First-principles data

| Compound | Symmetry | Case | measured | Functional | Result |
|---|---|---|---|---|---|
| wurtzite CdTe | P63mc | (11-20) surface, 11.6 Å film | CdTe (P63mc): band gap 1.47 eV (film, UV-Vis absorption) | HSE06@PBE | computed smallest direct gap 2.034 eV |
| hexagonal gallium monophosphide | - | neutral interstitial Li atom (Li<sub>i</sub>), Ga-rich case, periodic cell with 36 atoms | - | MACE-MPA-0 (machine-learned potential) | formation energy 0.0 eV |
| La<sub>2</sub>NiS<sub>4</sub> | I4/mmm, no. 139 | - | - | MACE-MPA-0 (machine-learned potential) | shear modulus (Hill average) 22.56 GPa; Young's modulus (Hill average) 61.69 GPa; elastic constant C11 113.8 GPa; elastic constant C12 72.41 GPa; elastic constant C13 44.01 GPa; elastic constant C33 147.8 GPa |
| A-type Lu2O3 | P-3m1 | (0001) surface, 11.5 Å film | Lu2O3 (Ia-3): electron affinity 2 eV | DFT (PBE) | electron affinity 2.8 eV |